Computed values

Compound; Space group; Theory; Remark; Cell volume per atom [Å^3/atom]; experiment
silver gallium sulfide; P-4m2, No. 115; HSE06; -; 21.6; AgGaS2 (I-42d): volume 21.15 Å³/atom (diffraction)
galena (lead sulfide); Fm-3m, No. 225; rSCAN; -; 26.5; volume 25.86 Å³/atom (120 K, diffraction)
AgAu₃Pb; C2/c, No. 15; LDA; -; 18.5; -
W; I4/mmm; CHGNet 0.3.0 (machine-learned potential); doubtful: it relaxed to a cell whose proportions differ from the given one's by over 8%; 16.4; W (Im-3m): volume 15.85 Å³/atom (diffraction)